Simulation summary

SrPdSi3 (space group I4mm) | OFR2 | calculated electronic band gap 0.0 eV
MgGaAsO (space group Pca21) | PBEsol | wavenumber of the lowest-lying optical phonon at the Brillouin zone centre (negative if imaginary) 67.75 1/cm
Ga6AlP3Bi4 (space group R3m) | PBEsol | wavenumber of the lowest-lying optical phonon at the Brillouin zone centre (negative if imaginary) 20.17 1/cm
Al4BAs3Sb2 (space group Cm) | GW (G0W0@HSE06) | calculated Eg (direct) 1.608 eV
Ca2O2Cl3 (space group C2/m), uniaxial strain ∥ [100]: -3%, transverse dimensions constant | HSE06 | wavenumber of the lowest-lying optical phonon at the Brillouin zone centre (negative if imaginary) 86.31 1/cm
Rb2TiBr4Cl2 (space group I4/mmm) | MS1 | enthalpy of mixing ΔH_mix from the Fm-3m end members Rb2TiBr6 and Rb2TiCl6 1.637 meV atom⁻¹
WCuAl2 (space group P4/mmm) | r2SCAN | atomic volume 14 Å³/atom
wurtzite magnesium telluride, ε_biax = -0.75% in the (0001) plane | PBEsol | atomic volume 33 Å³/atom [observed: unstrained MgTe (P63mc): volume = 33.00 Å³/atom (diffraction)]
FrBiF6 (space group R-3) | r2SCAN+SOC | enthalpy of formation -2.3 eV/atom
CsScTe2 (space group R-3m) | SevenNet-l3i5 (machine-learned potential) | bulk modulus 28 GPa
KLa2NbO6 (space group C2/m), ε_biax = +1.5% in the (010) plane | PET-OMat-S (machine-learned potential) | wavenumber of the lowest-lying optical phonon at the Brillouin zone centre (negative if imaginary) 84.16 1/cm
GeSi4C4Sn (space group I-4), +0.75% uniaxial strain along [001] | r2SCAN (remark: without LO-TO splitting) | highest Γ-point phonon frequency 760 1/cm
CsPdBr3 (space group C2/m) | optB88-vdW (remark: doubtful) | CBM effective mass 2.02 m₀
Pt3Pd (space group I4/mmm), ε_biax = +1.5% in the (001) plane | HSE06 (remark: without LO-TO splitting) | highest Γ-point phonon frequency 206 1/cm
BaLa2Zn3 (space group P4/mmm) | HSE06 | calculated electronic band gap 0.0 eV
tungsten disulphide (WS2) (space group R-3m) | rMS-RPBEl | calculated electronic band gap 0.0 eV [observed: WS2 (2H, P63/mmc): band gap = 1.4 eV (bulk, indirect)]
Mn2GaSi (space group Immm) | PBEsol+DMFT | largest long-lived d-shell local moment in the paramagnetic state 1.930 μB | largest equal-time local magnetic moment of any d shell 2.564 μB
Y3Au2Ag (space group P4/mmm) | r2SCAN | a-axis length 3.601 Å | c 10.78 Å | volumetric mass density 9.132 g cm⁻³ | average nearest-neighbor distance 3.099 Å
InBP2 (space group R3m), +1.2% [1-100] uniaxial strain | r2SCAN | strain energy Es 0.853 meV atom⁻¹ | uniaxial tensile stress (negative in compression) 1.232 GPa
LiIO3 (space group P63), at 2.5 GPa | PET-MAD-S 1.6+D3(BJ) (machine-learned potential) | atomic volume 12 Å³/atom [observed: LiIO3 (P63) at ambient pressure: volume = 13.44 Å³/atom (diffraction)]
MgHgCdS3 (space group Imm2) | HSE06 | calculated electronic band gap 2.0 eV
Rb2Na2HgAs2 (space group R-3m) | mBEEF | atomic volume 36 Å³/atom
Ba2CaScSb2 (space group P-4m2) | HISS (remark: without LO-TO splitting) | highest Γ-point phonon frequency 222 1/cm
CaCuZn2 (space group R3m) | PBEsol | ΘD (elastic) 289.2 K